Na$_{3}$H$_{6}$NbO$_{7}$ (space group R3, no. 146) by r²SCAN (remark: doubtful: it includes the strain energy of another functional's geometry) → E$_{f}$ -1.7 eV atom⁻¹
cuprite-type Ag$_{2}$O, -0.8% [110] uniaxial strain by PET-OMat-S (machine-learned potential) → volume per atom 19 A^3/atom; vs lab value: unstrained Ag2O (Pn-3m): volume 17.50 Å³/atom (diffraction)
Rb$_{3}$KCr$_{2}$O$_{5}$ (space group C2/c, no. 15) by PBE+U → volume per atom 21 A^3/atom
HgSn$_{2}$ZnS$_{4}$ (space group P4/nmm, no. 129) by vdW-DF-cx (remark: doubtful) → density of states within about 0.4 eV of the Fermi energy 0.240 states/eV per atom